Calculated properties

When the calcium bismuth tantalum oxide Ca2BiTaO6 (P21/c) (external pressure of 4 GPa) is calculated with SevenNet-l3i5 (machine-learned potential), the volume is 13.7 Å³/atom.
We ran SevenNet-0 (machine-learned potential) on TaSiC2 (P3m1) (P3m1-type order, 12% pairs of dissimilar atoms) and found that its volume is 12.3 Å³/atom.
We ran PET-MAD-S 1.6 (machine-learned potential) on the yttrium scandium indium nitride Y6ScInN8 (P2/m) and found that its volume is 14.0 Å³/atom.
We ran PBE on wurtzite GaP and found that its volume is 20.9 Å³/atom. Experiment gives GaP (F-43m) a volume of 20.24 Å³/atom (diffraction).
When kyanite (Al2SiO5) (P-1) is calculated with PBEsol, the volume is 9.2 Å³/atom. As measured, it has a volume of 9.19 Å³/atom (diffraction).
We ran PBEsol on CsRbGa6 (Cm) and found that its volume is 25.2 Å³/atom.
We ran PET-OMat-S+D3(BJ) (machine-learned potential) on the scandium aluminum oxide ScAlO3 (C2/m) and found that its volume is 11.3 Å³/atom. Measurements on ScAlO3 (Pnma) find a volume of 9.30 Å³/atom (293 K, diffraction).
We ran SevenNet-0+D3(BJ) (machine-learned potential) on hexagonal BaTiO3 (P63/mmc) and found that its volume is 13.3 Å³/atom. As measured, it has a volume of 13.21 Å³/atom (296 K, diffraction).